Calculated properties

* RbSc(SeO3)2 (P63mc): r2SCANh calculated VBM–CBM gap 5.66 eV [experiment: optical gap = 4.9 eV (298 K, UV-vis diffuse reflectance)]
* Na3WO4Cl (P4/nmm): rVV10 atomic volume 16.6 Å^3/atom [experiment: volume = 16.83 Å³/atom (293 K, diffraction)]
* α-spodumene (LiAlSi2O6): HSE06+D3 calculated VBM–CBM gap 7.72 eV
* hexagonal InGaO3: LDA cell parameter a 3.292 angstrom, cell length c 11.932 angstrom [experiment: a = 3.31, c = 12.039 Å (database record of J. Inorg. Nucl. Chem. 30)]
* cubic perovskite TlMnCl3: BLYP (remark: in its own antiferromagnetic order) total magnetic moment per atom 0.00 Bohr magnetons per atom
* A15 V3Si (Pm-3n): RPBE cell parameter a 4.734 angstrom [experiment: a = 4.721 Å (diffraction)]
* BiO(IO3) (No. 29), geometry optimized at the r²SCAN+rVV10 level: r2SCAN0 calculated VBM–CBM gap 4.53 eV [experiment: band gap = 3.0 eV (powder, UV-vis diffuse reflectance)]
* SrHI3O9 (No. 14): PBEsol formation enthalpy -0.94 eV atom⁻¹
* KB3O5 (No. 14): r2SCANh calculated minimum direct band gap 6.76 eV
* vacancy-ordered double perovskite Rb2SnBr6: r2SCAN cohesive energy 2.81 eV atom⁻¹
* scheelite-type PbWO4 (I41/a): optB88-vdW elastic modulus C33 94.6 GPa, elastic modulus C44 25.8 GPa, elastic modulus C66 40.9 GPa
* LuNiSi3 (No. 65): BEEF-vdW formation enthalpy -0.59 eV atom⁻¹
* oldhamite (CaS): SCAN ν_TO(Γ) 230 cm⁻¹ [experiment: zone-centre TO phonon = 229 cm⁻¹]
* H3PO4 (No. 14): r2SCAN+D4 calculated minimum direct band gap 6.75 eV
* β-brass (CuZn): OFR2 bulk modulus B 141 GPa [experiment: bulk modulus = 116 GPa]
* CsSbS2 (No. 14): revPBE+D3 atomic volume 32.2 Å^3/atom [experiment: volume = 32.64 Å³/atom (diffraction)]